DFT results

lanthanum germanide (LaGe) in No. 62 by DFT (r2SCAN) → unit-cell parameter a 8.533 Å, lattice parameter b 4.136 Å, c lattice constant 6.124 Å; vs measured: a = 8.467, b = 4.13, c = 6.11 Å (polycrystal, powder X-ray diffraction, on the paper's own axes)
Ti9InGa2N3 in P-3m1 by vdW-DF-cx (remark: doubtful: it includes the strain energy of another functional's geometry) → formation energy from the elements -1.13 eV per atom
Ca2MgPd2 in Immm, (100) surface, 10.8 Å film by DFT (LDA) → DOS within ~0.2 eV of E_F 0.485 states/eV per atom
TaMoS3Se in Cm, I substituting for S (site 1 of 3), 1 in 18 by DFT (r2SCAN) → DOS within ~0.4 eV of E_F 0.420 states/eV per atom
MgGa6Al intermetallic in No. 123 by PET-MAD-S 1.6 (machine-learned potential) → formation energy from the elements 0.05 eV per atom
Fe2Al intermetallic in No. 141, (0 0 1) face, 5.6 Å thin film by DFT-PBEsol → DOS within ~0.2 eV of E_F 0.777 states/eV per atom, spin polarization near the Fermi level -31.93 %, largest single-site spin moment (m_max) 2.327 Bohr magnetons
Ga6Te3SeS2 in No. 8, free-standing 2D crystal, 2 ML by r2SCAN+rVV10+SOC (remark: doubtful) → CBM depth below vacuum 3.53 eV
La5FeAg2 in Pbam, (100) surface, 9.1 Å film by HISS (remark: doubtful: it includes the strain energy of another functional's geometry) → specific surface energy 0.58 J m-2